Calculated properties

- fluorite-type NiSi2, point defect Cu_Ni, 12.5% Cu substitution: LDA density of states N(E) averaged over approximately E_F ± 0.4 eV 0.299 states/eV per atom
- HfPtSe2Te2, point defect Zr_Hf in a sheet, sublattice concentration 1/6: r2SCAN density of states N(E) averaged over approximately E_F ± 0.4 eV 0.174 states/eV per atom
- VMoN2 (P6_3/mmc): PBE density of states N(E) averaged over approximately E_F ± 0.4 eV 0.412 states/eV per atom
- LiMg7 (P-6m2), neutral point defect V_Mg (site 2 of 3), biaxially strained by +0.5% in the (0001) plane, cell of 48 atoms: PBE+D3(BJ) density of states N(E) averaged over approximately E_F ± 0.4 eV 0.410 states/eV per atom
- CoNi2Si6 (C2/m), neutral point defect Si_Co, 36-atom simulation cell: r²SCAN+rVV10 density of states N(E) averaged over approximately E_F ± 0.4 eV 0.245 states/eV per atom
- WNbSi4 (C2/m), neutral W-on-Si antisite (next to 2 Nb, 5 Si and 3 W), 36-atom cell: PBEsol density of states N(E) averaged over approximately E_F ± 0.4 eV 0.273 states/eV per atom
- Sn2S2SeTe (P1), point defect As_S (site 4 of 4), sublattice concentration 1/8: r²SCAN+D3(BJ) density of states N(E) averaged over approximately E_F ± 0.4 eV 0.236 states/eV per atom
- Au3CuSn4 (P-3m1), point defect As_Sn (next to 3 Au and 3 Cu), sublattice concentration 1/16: PBE+D3(BJ) density of states N(E) averaged over approximately E_F ± 0.4 eV 0.361 states/eV per atom
- milotaite (PdSbSe): PBE density of states N(E) averaged over approximately E_F ± 0.4 eV 0.393 states/eV per atom
- Rb2Zn3GeAs4 (C222): PBEsol density of states N(E) averaged over approximately E_F ± 0.4 eV 0.157 states/eV per atom
- WGeSi (Amm2), point defect Sn_Ge (next to 1 Ge, 4 Si and 5 W), 25% Sn substitution: r²SCAN+SOC density of states N(E) averaged over approximately E_F ± 0.4 eV 0.183 states/eV per atom
- W2MoVS8 (Pmm2), point defect Fe_W (site 1 of 2), sublattice concentration 1/4: LDA density of states N(E) averaged over approximately E_F ± 0.4 eV 0.386 states/eV per atom, near-E_F spin polarization 21.84 %, net spin magnetic moment per cell 1.323 Bohr magnetons, largest local magnetic moment (spin contribution) 1.118 Bohr magnetons
- TiWN (P3m1), point defect Ta_W, sublattice concentration 1/9: PBEsol density of states N(E) averaged over approximately E_F ± 0.4 eV 0.429 states/eV per atom
- Co2Ta3Nb3S12 (P321): PBEsol density of states N(E) averaged over approximately E_F ± 0.4 eV 0.491 states/eV per atom, energy of mixing ΔE_mix (reference states: CoTa3S6 and CoNb3S6, both in space group P6322) -0.687 meV/atom
- Ir3Co3Al2 (P-6m2), point defect Ni_Co, 11.1% Ni substitution: PBE density of states N(E) averaged over approximately E_F ± 0.4 eV 1.232 states/eV per atom, near-E_F spin polarization -30.06 %, net spin magnetic moment per cell 9.423 Bohr magnetons, largest local magnetic moment (spin contribution) 1.065 Bohr magnetons
- W9Ge6Si11Sb (Cm): PBEsol density of states N(E) averaged over approximately E_F ± 0.4 eV 0.208 states/eV per atom
- Zr3NbN4 (Cmmm), point defect S_N (next to 1 Nb and 5 Zr), sublattice concentration 1/16: PBEsol density of states N(E) averaged over approximately E_F ± 0.4 eV 0.362 states/eV per atom
- L10 CuNi: revPBE (remark: doubtful) density of states N(E) averaged over approximately E_F ± 0.4 eV 1.111 states/eV per atom
- Hf4Co7Ge6 (Im-3m), neutral point defect V_Co (4-fold site), 34-atom simulation cell: PBEsol density of states N(E) averaged over approximately E_F ± 0.4 eV 0.533 states/eV per atom
- Ti2Pt2GeSi (Pmn21), Ga substituting for Si, 1 in 4: PBEsol density of states N(E) averaged over approximately E_F ± 0.4 eV 0.520 states/eV per atom
- HfZrC2 (R-3m), neutral point defect Hf_Zr, 28-atom simulation cell: revPBE density of states N(E) averaged over approximately E_F ± 0.4 eV 0.137 states/eV per atom
- Co (Fm-3m): PBE density of states N(E) averaged over approximately E_F ± 0.4 eV 1.145 states/eV per atom, near-E_F spin polarization -59.54 %, largest local magnetic moment (spin contribution) 1.629 Bohr magnetons [experiment: Co (cubic close-packed (fcc), nanocrystalline, Fm-3m): ordered moment 1.8 μB (film, 21.6 nm, for Co, 300 K, SQUID magnetometry)]
- ThScAs2 (P4/mmm): rev-vdW-DF2 (remark: doubtful) density of states N(E) averaged over approximately E_F ± 0.4 eV 0.491 states/eV per atom
- Ba2ZrRuO6 (P4/mmm), point defect Sr_Ba, sublattice concentration 1/8: PBEsol density of states N(E) averaged over approximately E_F ± 0.4 eV 0.379 states/eV per atom, near-E_F spin polarization -2.16 %, net spin magnetic moment per cell 4.578 Bohr magnetons, largest local magnetic moment (spin contribution) 0.607 Bohr magnetons
- FeRu2Co3Ni6 (Cm): AM05 density of states N(E) averaged over approximately E_F ± 0.4 eV 1.411 states/eV per atom, near-E_F spin polarization -30.42 %, largest local magnetic moment (spin contribution) 2.263 Bohr magnetons
- Ta3Mo5 (Im-3m): r²SCAN+rVV10 density of states N(E) averaged over approximately E_F ± 0.4 eV 0.501 states/eV per atom
- 1T'-MoTe2: vdW-DF2 density of states N(E) averaged over approximately E_F ± 0.4 eV 0.359 states/eV per atom
- TiSn3S4Te4 (R3m): PBEsol density of states N(E) averaged over approximately E_F ± 0.4 eV 0.395 states/eV per atom
- AuCuSn2 (P-6m2), neutral Au vacancy, 32-atom cell: PBE (remark: doubtful) density of states N(E) averaged over approximately E_F ± 0.4 eV 0.353 states/eV per atom
- Ag5CuSn2 (Pm): PBEsol density of states N(E) averaged over approximately E_F ± 0.4 eV 0.261 states/eV per atom
- NbSi3C4 (P3m1), P substituting for Si (site 2 of 3), 1 in 12: PBEsol (remark: doubtful: the average over energy may be far from the value at the Fermi level itself, and can even change the other way) density of states N(E) averaged over approximately E_F ± 0.4 eV 0.284 states/eV per atom
- ScInZr2N4 (R3m), point defect Ga_In, sublattice concentration 1/4: PBEsol density of states N(E) averaged over approximately E_F ± 0.4 eV 0.210 states/eV per atom